Simulation summary

Within MACE-MPA-0 (machine-learned potential), Cd6STe5 (space group C2/m) is found to have a formation energy per atom of -0.33 eV atom⁻¹.

Within PET-OMat-S (machine-learned potential), LaRuSi2 (space group Cmcm) is found to have a wavenumber of the lowest-lying optical phonon at the Brillouin zone centre (negative if imaginary) of -150.0 cm⁻¹.

Sr5CaCd4 (space group P4/mmm) ((001) plane strained biaxially by +1%) was studied in r2SCAN meta-GGA, where its εzz (z normal to the (001) plane) equals -0.835 %.

Within MACE-MPA-0 (machine-learned potential), Ti3V2Cr3 (space group Immm) is found to have a polycrystalline shear modulus in the Voigt-Reuss-Hill approximation of 39.81 GPa, a VRH Young's modulus of 108.8 GPa, a Poisson's ratio (Hill) of 0.367, a longitudinal wave velocity of the polycrystalline aggregate of 5.610 km/s, a transverse sound velocity vt of the polycrystalline aggregate of 2.573 km/s and a ΘD (elastic) of 359.4 K.

Within DFT-LDA, lead sulfite (space group P21/m) is found to have a V/N of 13.7 Å³/atom. In experiments on it, the volume is 14.77 Å³/atom (diffraction).

In3Al2PSb4 (space group Cm) (strained +4.5% in shear between [010] and [001]) was studied in PET-OMat-S+D3(BJ) (machine-learned potential), where its strain energy Es equals 4.310 meV/atom and its shearing stress equals 0.984 GPa.

Ag3NbSe2Te2 (space group Fmm2) was studied in r2SCAN meta-GGA, where its formation energy per atom equals -0.23 eV atom⁻¹.

YAgPb (space group P63/mmc) was studied in SevenNet-0 (machine-learned potential) (remark: doubtful: it relaxed to a cell whose proportions differ from the given one's by over 8%), where its formation energy per atom equals -0.42 eV atom⁻¹.

C2INO (space group P-1) was studied in vdW-DF-C09, where its directionally averaged hole effective mass (harmonic mean) equals 1.881 m_0.

FeIrPdGa (space group F-43m) was studied in optB88-vdW, where its density of states within about 0.2 eV of the Fermi energy equals 0.917 states/eV per atom, its mean magnitude of the group velocity on the Fermi surface equals 2.399 10⁵ m/s, its DOS spin polarization near EF equals -65.81 % and its maximum site-projected spin moment equals 2.945 μB.

α-CF4 (space group C2/c) (at 0.5 GPa) was studied in HSE06+D3, where its computed band gap equals 11.98 eV.

Within HSE06+D3, C10H6Se2 (space group P-1) (at a pressure of 1 GPa) is found to have a longest Se bond length in the first coordination shell of 1.877 Å and a ΔV/V0 of -7.745 %.

Ru2FeAl (space group Fm-3m) (moments aligned in the same direction) was studied in r2SCAN meta-GGA, where its maximum site-projected spin moment equals 3.029 μB.

Zn2Hg2SSe3 (space group R3m) was studied in DFT (PBEsol), where its elastic constant C44 equals 17.03 GPa, its Poisson's ratio (Hill) equals 0.351, its longitudinal wave velocity of the polycrystalline aggregate equals 3.554 km/s, its transverse sound velocity vt of the polycrystalline aggregate equals 1.705 km/s and its ΘD (elastic) equals 196.2 K.

SrSb4 (space group P21/c) was studied in r2SCAN meta-GGA, where its effective mass of electrons equals 0.51 m_0.

Zr6O2N (space group P-31m) was studied in SevenNet-0 (machine-learned potential), where its elastic constant C44 equals 44.66 GPa, its Poisson's ratio (Hill) equals 0.363, its longitudinal wave velocity of the polycrystalline aggregate equals 6.160 km/s, its transverse sound velocity vt of the polycrystalline aggregate equals 2.860 km/s and its ΘD (elastic) equals 382.5 K.

CdAuSn (space group F-43m) was studied in DFT (PBEsol), where its V/N equals 22.9 Å³/atom.

Ga2Al4As3Sb3 (space group P3m1) was studied in DFT (PBEsol), where its reflectance (589 nm) equals 40.75 %, its n(589 nm) equals 4.334, its extinction coefficient at 589 nm equals 0.898, its n(193 nm) equals 0.869 and its extinction coefficient at 193 nm equals 2.365.

Ta2MoPd9 (space group P4/mmm) ((001) plane strained biaxially by +1.2%) was studied in DFT (PBEsol), where its density of states within about 0.4 eV of the Fermi energy equals 0.890 states/eV per atom, its DOS spin polarization near EF equals 28.57 %, its maximum site-projected spin moment equals 2.217 μB, its strain energy Es equals 3.460 meV/atom and its mean in-plane stress σ∥ (positive = tensile) equals 3.092 GPa.

Ta2MoO8 (space group Cmm2) (at a pressure of 15 GPa) was studied in optB88-vdW, where its effective mass of electrons equals 0.55 m_0.

YMgAl4 (space group F-43m) was studied in MACE-MPA-0 (machine-learned potential), where its polycrystalline shear modulus in the Voigt-Reuss-Hill approximation equals 31.71 GPa, its VRH Young's modulus equals 82.94 GPa, its elastic constant C11 equals 115.4 GPa, its elastic constant C12 equals 50.07 GPa, its elastic constant C44 equals 31.10 GPa and its Poisson's ratio (Hill) equals 0.308.

Within DFT (PBEsol), CrPd2 (space group Fmmm) is found to have a V/N of 13.8 Å³/atom.

CoPtNi6Si8 (space group Pm) was studied in PET-OMat-S (machine-learned potential), where its bulk modulus B equals 170 GPa.

Within DFT-LDA, Ca2ReO4 (space group I4/mmm) is found to have a density of states within about 0.2 eV of the Fermi energy of 0.270 states/eV per atom.